| Compound | Space group | Case | experimental value | Method | V/N [Å³ per atom] |
|---|---|---|---|---|---|
| Cu2Sb-type MnAlGe | - | uniaxially strained by +1% along [100] | unstrained MnAlGe (P4/nmm): volume 15.15 Å³/atom (diffraction) | GGA-PBEsol | 14.4 |
| AsSeBr | P3m1 | - | - | r²SCAN+D3(BJ) | 25.7 |
| FeCo2Ir2ZnGa2 | P4mm | - | - | MACE-MPA-0 (machine-learned potential) | 13.0 |
| FePd5 | R32 | - | - | PET-OMat-S (machine-learned potential) | 14.9 |